Within PET-OMAD-S (machine-learned potential), hcp Ru (space group P63/mmc) is found to have an atomic volume of 13.3 Å³/atom. In the lab, it shows a volume of 13.57 Å³/atom (diffraction).
Al2 Rh1 Ti1 (space group No. 156) was studied in r²SCAN (remark: doubtful), where its phonon-limited basal-plane resistivity at 300 K equals 93.61 uOhm cm, its phonon-limited electrical resistivity ρ_c at 300 K equals 209.2 uOhm cm, its electron-phonon coupling strength λ equals 1.410 and its electron MFP at 300 K equals 1.123 nm.
rock-salt YN (space group No. 225) was studied in GGA-PBEsol, where its K_0 equals 171 GPa.
Within GGA-PBEsol, zinc-blende GeC (space group F-43m) is found to have a polycrystalline shear modulus in the Voigt-Reuss-Hill approximation of 152.7 GPa, an aggregate Young's modulus Y (VRH) of 359.6 GPa, an ω_max(Γ) of the simulation cell of 747.0 cm⁻¹, a ΔE_mix vs. Fd3̄m Ge and Fd3̄m C of 359.3 meV atom⁻¹, a Poisson's ratio from the Hill-averaged bulk and shear moduli of 0.178 and a longitudinal acoustic velocity (polycrystalline average) of 8.115 km/s.
Al1 Ga1 Sb2 (space group No. 166) was studied in PET-OMAD-S (machine-learned potential), where its lowest zone-center optical phonon frequency (negative if imaginary) equals 68.98 cm⁻¹.
Within RPBE, rock-salt NbC (space group No. 225) (at 6 GPa) is found to have a DOS within ~0.2 eV of E_F of 0.368 states/eV per atom, a mean Fermi speed of 8.071 10⁵ m/s, a direction-averaged Drude plasma frequency of 7.492 eV and a direction-averaged resistivity scaling figure of merit (ρ_0λ) of 7.141 10⁻¹⁶ Ω m².
C2 Hf1 Ta1 (space group No. 123) (1 + 1 superlattice) was studied in MACE-MPA-0 (machine-learned potential), where its K_0 equals 329 GPa.
Bi2 Mg2 Sr1 (space group No. 164) was studied in PET-OMAD-S (machine-learned potential), where its direction-averaged lattice contribution to the thermal conductivity at 300 K equals 3.579 W/m·K, its κ_lat ⊥ c at 300 K equals 3.485 W/m·K, its κ_L along the c axis at 300 K equals 3.766 W/m·K and its average lattice thermal conductivity of the isotopically pure crystal at 300 K equals 3.596 W/m·K.
wurtzite SiC (at 3 GPa) was studied in GGA-PBEsol, where its atomic volume equals 10.3 Å³/atom. Experimentally, SiC (P63mc) at ambient pressure has a volume of 10.34 Å³/atom (diffraction).
Hg1 Te2 Zn1 (space group No. 156) was studied in GGA-PBEsol, where its density equals 6.938 g/cm³, its average nearest-neighbor distance equals 2.685 Å, its cell length a equals 4.434 Å, its c-axis lattice parameter equals 7.326 Å and its mean bond length between the Te site and its 4 nearest neighbours equals 2.729 Å.
Within GGA-PBEsol, O3 Pb1 Ti1 (space group No. 99) (+1% biaxial strain in the (001) plane) is found to have an atomic volume of 12.5 Å³/atom. In experiments on unstrained O3 Pb1 Ti1 (P4mm), the volume is 12.63 Å³/atom (diffraction).
B1 ScS (+3% biaxial strain in the (111) plane) was studied in r²SCAN, where its lowest zone-center optical phonon frequency (negative if imaginary) equals 293.6 cm⁻¹.